We ran r2SCAN on sanbornite (BaSi2O5) and found that its average linear coefficient of thermal expansion (CTE) at 1000 K is 13.7 10⁻⁶/K.
When X1 phase Y2SiO5 is calculated with r2SCAN, the average linear coefficient of thermal expansion (CTE) at 200 K is 5.5 10⁻⁶/K, the average linear coefficient of thermal expansion (CTE) at room temperature is 6.7 10⁻⁶/K, the average linear coefficient of thermal expansion (CTE) at 400 K is 7.3 10⁻⁶/K, the average linear coefficient of thermal expansion (CTE) at 500 K is 7.7 10⁻⁶/K, the average linear coefficient of thermal expansion (CTE) at 700 K is 8.1 10⁻⁶/K and the average linear coefficient of thermal expansion (CTE) at 1000 K is 8.4 10⁻⁶/K. As measured, Y2SiO5 (C2/c) has a linear thermal expansion coefficient of 8 10⁻⁶/K (approximate value).
We ran r2SCAN on SC16 GaAs in Pa-3 and found that its average linear coefficient of thermal expansion (CTE) at 100 K is 5.0 10⁻⁶/K, its average linear coefficient of thermal expansion (CTE) at 200 K is 7.9 10⁻⁶/K, its average linear coefficient of thermal expansion (CTE) at room temperature is 8.7 10⁻⁶/K, its average linear coefficient of thermal expansion (CTE) at 400 K is 9.0 10⁻⁶/K, its average linear coefficient of thermal expansion (CTE) at 500 K is 9.2 10⁻⁶/K and its average linear coefficient of thermal expansion (CTE) at 700 K is 9.3 10⁻⁶/K. When GaAs (F-43m) is measured, the linear thermal expansion coefficient is 5.8 10⁻⁶/K (300 K).
When 3R-MoSe2 in R3m is calculated with r2SCAN+rVV10, the average linear coefficient of thermal expansion (CTE) at 100 K is 5.6 10⁻⁶/K, the average linear coefficient of thermal expansion (CTE) at 200 K is 7.5 10⁻⁶/K, the average linear coefficient of thermal expansion (CTE) at room temperature is 8.0 10⁻⁶/K, the average linear coefficient of thermal expansion (CTE) at 400 K is 8.3 10⁻⁶/K, the average linear coefficient of thermal expansion (CTE) at 500 K is 8.4 10⁻⁶/K and the average linear coefficient of thermal expansion (CTE) at 700 K is 8.5 10⁻⁶/K. When MoSe2 (P63/mmc) is measured, the linear thermal expansion coefficient is 7.2 10⁻⁶/K (in the basal plane, 293 to 1073 K, X-ray diffraction).
When BaRu2O6 in #162 is calculated with r2SCAN, the average linear coefficient of thermal expansion (CTE) at 1000 K is 5.6 10⁻⁶/K and the average linear coefficient of thermal expansion (CTE) at 1300 K is 5.6 10⁻⁶/K.
When Ti4O5 in #87 is calculated with r2SCAN+U, the average linear coefficient of thermal expansion (CTE) at 100 K is 1.6 10⁻⁶/K, the average linear coefficient of thermal expansion (CTE) at 200 K is 5.0 10⁻⁶/K, the average linear coefficient of thermal expansion (CTE) at room temperature is 7.0 10⁻⁶/K, the average linear coefficient of thermal expansion (CTE) at 400 K is 8.0 10⁻⁶/K, the average linear coefficient of thermal expansion (CTE) at 500 K is 8.5 10⁻⁶/K and the average linear coefficient of thermal expansion (CTE) at 700 K is 9.0 10⁻⁶/K.
We ran r2SCAN on TeO3 in #167 and found that its average linear coefficient of thermal expansion (CTE) at 1000 K is 10.4 10⁻⁶/K and its average linear coefficient of thermal expansion (CTE) at 1300 K is 10.5 10⁻⁶/K.
We ran r2SCAN on Ba4Y2Cu6O13 in #47 and found that its average linear coefficient of thermal expansion (CTE) at 100 K is 9.0 10⁻⁶/K, its average linear coefficient of thermal expansion (CTE) at 200 K is 12.9 10⁻⁶/K, its average linear coefficient of thermal expansion (CTE) at room temperature is 14.3 10⁻⁶/K, its average linear coefficient of thermal expansion (CTE) at 400 K is 15.0 10⁻⁶/K, its average linear coefficient of thermal expansion (CTE) at 500 K is 15.3 10⁻⁶/K and its average linear coefficient of thermal expansion (CTE) at 700 K is 15.7 10⁻⁶/K.
We ran r2SCAN on CrB-type NbB and found that its average linear coefficient of thermal expansion (CTE) at 1000 K is 6.7 10⁻⁶/K and its average linear coefficient of thermal expansion (CTE) at 1300 K is 6.8 10⁻⁶/K.
We ran r2SCAN on Ta5Ge3 in I4/mcm and found that its average linear coefficient of thermal expansion (CTE) at 1000 K is 8.1 10⁻⁶/K and its average linear coefficient of thermal expansion (CTE) at 1300 K is 8.1 10⁻⁶/K.
When α-Sn is calculated with r2SCAN, the average linear coefficient of thermal expansion (CTE) at 1000 K is 6.8 10⁻⁶/K and the average linear coefficient of thermal expansion (CTE) at 1300 K is 6.9 10⁻⁶/K.
When Sc3Co2Si3 in #63 is calculated with r2SCAN, the average linear coefficient of thermal expansion (CTE) at 100 K is 4.1 10⁻⁶/K, the average linear coefficient of thermal expansion (CTE) at 200 K is 7.5 10⁻⁶/K, the average linear coefficient of thermal expansion (CTE) at room temperature is 8.7 10⁻⁶/K, the average linear coefficient of thermal expansion (CTE) at 400 K is 9.2 10⁻⁶/K, the average linear coefficient of thermal expansion (CTE) at 500 K is 9.4 10⁻⁶/K and the average linear coefficient of thermal expansion (CTE) at 700 K is 9.6 10⁻⁶/K.